First-principles data

At the r²SCAN level, SrYAu<sub>2</sub>Zn<sub>2</sub> (P-3m1, No. 164) shows a calculated band gap of 0.0 eV.

At the HSE level, Ca<sub>3</sub>ScTi<sub>2</sub>O<sub>9</sub> (P-3m1, No. 164) shows a V/N of 12 Å3/atom.

According to HSEsol, Sc<sub>2</sub>GeTe<sub>4</sub> (1 0 0) (I-4m2, No. 119) (8.7 Å thick film) has a CBM depth below vacuum of 4.0 eV.

According to GGA-PBEsol, the (110) surface of B4CO4 (I-4) (8.1 Å film) has an ionization potential (IP) of 6.9 eV.

According to HSE06+D3, BiAs<sub>5</sub>Sb<sub>2</sub>Se<sub>4</sub>Te<sub>8</sub> (Pm, No. 6) (remark: doubtful: the cells may differ in a second way, such as a distortion that only some of them made, so their differences needn't come from the stated change) has a ΔE<sub>mix</sub> vs. R3m Bi<sub>3</sub>SbSe<sub>2</sub>Te<sub>4</sub> and R3m As<sub>3</sub>SbSe<sub>2</sub>Te<sub>4</sub> of 11.12 meV/atom.

At the HSE level, gamma-cesium lead iodide (Pnma, No. 62) shows a V/N of 48 Å3/atom. In the lab, it shows a volume of 47.46 Å³/atom (295 K, diffraction).

According to optB88-vdW, Y<sub>6</sub>As<sub>5</sub>Bi (0 1 0) (C2/m, No. 12) (12.4 Å thick film) (remark: doubtful: it includes the strain energy of another functional's geometry) has a surface formation energy of 1.6 J m⁻².

At the r²SCAN level, Au incorporated on the Zn sublattice in ZnNiGaO<sub>4</sub> (Imma, No. 74) (1-in-4 replacement) shows an a of 5.898 Å, a unit-cell parameter b of 5.866 Å, a cell parameter along the c axis of 8.354 Å, an average distance from the dopant site to its 4 nearest neighbors of 2.128 Å and a relative variation of the volume per atom of 2.828 %.

According to r²SCAN, the (010) surface of Ag2Al (P21/m) (6.0 Å film) has a workfunction of 4.1 eV.

At the r²SCAN+SOC level, Ag<sub>2</sub>ZnSiO<sub>4</sub> (Pc, No. 7) shows a calculated largest spacing between adjacent energy levels near the Fermi level of 0.988 eV and a calculated energy gap between occupied and unoccupied states of 0.988 eV.

At the HISS level, PtPdZn<sub>4</sub> (1 0 0) (C2/m, No. 12) (4.1 Å thick film) shows a calculated band gap of 0.0 eV.

According to r²SCAN+D3(BJ), PtSSe (P-3m1, No. 164) has a V/N of 20 Å3/atom.

At the GGA-PBEsol level, Sr<sub>6</sub>TiMnSn<sub>2</sub>O<sub>14</sub> (Amm2, No. 38) (remark: doubtful: the cell and its end members may not have kept one structure) shows a ΔE<sub>mix</sub> vs. I4mm Sr<sub>3</sub>MnSnO<sub>7</sub> and I4mm Sr<sub>3</sub>TiSnO<sub>7</sub> of -8.189 meV/atom.

At the revPBE0 level, Na substituting for K in KH4F5 (I41/a) (1 in 4) shows a calculated largest spacing between adjacent energy levels near the Fermi level of 10.58 eV and a calculated energy gap between occupied and unoccupied states of 10.58 eV.

At the MACE-MPA-0 (machine-learned potential) level, Nb4W2Mo3 (P-3m1) shows a bulk modulus of 272 GPa.

At the r²SCAN level, TaPd<sub>2</sub> (Immm, No. 71) shows a heat of formation of -0.5 eV/atom.

According to GGA-PBEsol, Li incorporated on the Si sublattice in andalusite (Al<sub>2</sub>SiO<sub>5</sub>) (1-in-4 replacement) has a total spin magnetic moment of the cell of 3 Bohr magnetons and a max. atomic spin moment m<sub>s</sub> of 0.513 Bohr magnetons.

According to HSE06+BSE, delafossite CuScO2 (R-3m) has a refractive index n at 589 nm with electron-hole interaction of 2.466.

According to HSE, a neutral O vacancy in BeO (P63/m) (36-atom cell, Be-rich) (remark: doubtful: it includes the strain energy of another functional's geometry) has a formation energy of 1.8 eV.

According to r²SCAN, GaAl<sub>3</sub>B<sub>2</sub>As<sub>6</sub> (P3m1, No. 156) has an a of 3.815 Å and a cell parameter along the c axis of 18.84 Å.

At the WC level, a neutral Al interstitial in In2GaAl3Sb6 (P-4m2) (24-atom cell, from the pure elements) (remark: doubtful: it includes the strain energy of another functional's geometry) shows a formation energy of 2.0 eV.

At the GGA-PBEsol level, Mg substituting for Sc in NiAs-type ScTe (P63/mmc) (25% Mg) shows a density of states N(E) averaged over approximately E<sub>F</sub> ± 0.4 eV of 0.672 states/eV per atom.

At the LDA level, RhAl<sub>6</sub>Ge<sub>2</sub> (P-62m, No. 189) (remark: doubtful: it includes the strain energy of another functional's geometry) shows a heat of formation of -0.3 eV/atom.

At the vdW-DF3-opt1 level, NaLi<sub>2</sub>MoO<sub>3</sub>F<sub>3</sub> (R3, No. 146) shows a bulk modulus of 58 GPa.